DFT results

monoclinic Au4 Hf1 Zn1 (C2/m) was studied in GGA-PBEsol (remark: without LO-TO splitting), where its highest-frequency Γ mode without LO–TO splitting equals 171 cm-1. YCoIn5 (P4/mmm) was studied in r²SCAN, where its cell parameter a equals 4.549 Å, its c-axis lattice parameter equals 7.455 Å, its density ρ equals 7.769 g/cm3, its avg. NN distance r_NN equals 2.840 Å, its d_min(Y–first shell) equals 3.217 Å and its maximum distance from Y to its first-shell neighbors equals 3.231 Å. When it is measured, a = 4.551, c = 7.433 Å. Within GGA-PBEsol, orthorhombic P4 Ta3 (Immm) is found to have a calculated band gap of 0.0 eV. Within LDA, monoclinic As1 Sb1 Te3 (C2/m) (remark: doubtful: it includes the strain energy of another functional's geometry) is found to have a formation enthalpy of 0.0 eV per atom. Within r2SCAN+rVV10, monoclinic C1 F2 O1 S1 (P2₁/c) (-2.25% biaxial strain in the (010) plane, other dimensions held) (remark: doubtful) is found to have a m_h* (harmonic average over directions) of 3.013 m_0. orthorhombic Co3 Mo1 Ni1 Si7 (Pmm2) was studied in PET-OMat-S (machine-learned potential), where its formation enthalpy equals -0.4 eV per atom. Within GGA-PBEsol, La2Rh4CoBi3 (P-4m2) is found to have a magnetic moment of 0.2 μ_B/atom. Within PET-OMAD-S (machine-learned potential), trigonal Ge4 S3 Sn2 Te3 (P3m1) is found to have a formation enthalpy of -0.2 eV per atom. Within r²SCAN, Pt2Ni2Ge3Si (Pm) is found to have a formation enthalpy of -0.4 eV per atom. monoclinic Co1 Pd2 Sn4 (C2/m) (+1.5% biaxial strain in the (001) plane) was studied in PET-MAD-S 1.6 (machine-learned potential), where its E_strain equals 2.962 meV atom⁻¹ and its direction-averaged in-plane stress σ_ip (positive for tension) equals 1.370 GPa. tetragonal Ga1 Mn8 (I4/mmm) was studied in MACE-MPA-0 (machine-learned potential), where its bulk modulus B equals 132 GPa. Within PET-MAD-S 1.6 (machine-learned potential), cubic F6 Ga1 Li1 Na2 (Fm-3m) is found to have a Voigt–Reuss–Hill shear modulus of 35.46 GPa, an E_Hill of 89.48 GPa, a C11 of 108.1 GPa, a C12 of 39.77 GPa, a C44 of 36.34 GPa and a polycrystalline Poisson's ratio ν (Hill average) of 0.262. Within rev-vdW-DF2, orthorhombic O1 Sn1 (Cmce) is found to have a m_h* (harmonic average over directions) of 0.882 m_0. triclinic ordered Ba₀.₅Sr₀.₅Ga (P-1) (P-1 order with 67% unlike pairs) was studied in GGA-PBEsol (remark: doubtful: the cells may differ in a second way, such as a distortion that only some of them made, so their differences needn't come from the stated change), where its cell volume per atom equals 36 Å³/atom. Within LDA, trigonal Mo1 Ni3 Si5 (P3m1) is found to have a density of states within about 0.2 eV of the Fermi energy of 0.381 states/eV per atom. tetragonal Cu2 Dy1 Si2 (I4/mmm) (+2% uniaxial strain along [001]) was studied in PBEsol+SOC (remark: doubtful: the cells may be in different spin or electronic states, so their differences needn't come from the stated change), where its magnetic moment equals 0.9 μ_B/atom.